DFT results

fcc iridium / PBE / lattice constant a 3.868 Å / density 22.07 g/cm³ / mean distance to the nearest neighbour 2.735 Å / shortest distance between two atoms 2.735 Å; vs lab value: a = 3.839 Å (fcc, 293 K), density 22.56 g/cm³ (at STP)
GeTiO4 (P-421m), Sc substituting for Ti, 1 in 4 / r2SCAN / lattice constant a 4.523 Å / lattice constant c 5.947 Å / mean distance from the doped site to its 6 nearest neighbours 2.066 Å / change in volume per atom 2.297 %
fluorite-type titanium(II) hydride, manganese at the titanium position, 1 in 8 / r2SCAN / lattice constant a 4.403 Å / mean distance from the doped site to its 8 nearest neighbours 1.917 Å / change in volume per atom -0.425 %
GeC3O8 (C2, monoclinic), nitrogen at the oxygen position (site 4 of 4), 6.25% N / PBEsol / lattice constant a 5.897 Å / lattice constant b 5.872 Å / lattice constant c 6.151 Å / mean distance from the doped site to its nearest neighbour 1.458 Å / change in volume per atom 0.037 %
ordered PtSe0.25S1.75, nanosheet / PBE / lattice constant a 7.186 Å / height between the outermost atoms 2.659 Å
In2Ga3AlN6 (P3m1, trigonal), titanium at the aluminum position, 1 in 4 / PBE / lattice constant a 3.333 Å / lattice constant c 16.34 Å / mean distance from the doped site to its 4 nearest neighbours 1.990 Å / change in volume per atom 1.095 %
Cu3VSe4 (P-43m), Cl substituting for Se, 1 in 16 / PBEsol / lattice constant a 5.527 Å / mean distance from the doped site to its 4 nearest neighbours 2.425 Å / change in volume per atom 0.567 %
hexagonal tungsten silicide / PBEsol / lattice constant a 4.576 Å / lattice constant c 6.603 Å; vs lab value: a = 4.61, c = 6.415 Å (hexagonal C40, metastable phase)
CsHg2 (Fd-3m, cubic), tin at the mercury position, 6.25% Sn / r2SCAN / lattice constant a 9.539 Å / mean distance from the doped site to its 6 nearest neighbours 3.224 Å / change in volume per atom 0.139 %
Cd2HgS2Se (P3m1) / r2SCAN / lattice constant a 4.233 Å / lattice constant c 10.38 Å
InFeO3 (P63/mmc, hexagonal) / PBEsol / lattice constant a 3.306 Å / lattice constant c 11.81 Å; vs lab value: a = 3.327, c = 12.175 Å (296 K, diffraction)
HfSnSSe3 (P3m1, trigonal), chlorine at the sulfur position, 1 in 4 / r2SCAN+D3(BJ) / lattice constant a 3.764 Å / lattice constant c 12.31 Å / mean distance from the doped site to its 3 nearest neighbours 2.780 Å / change in volume per atom 1.356 %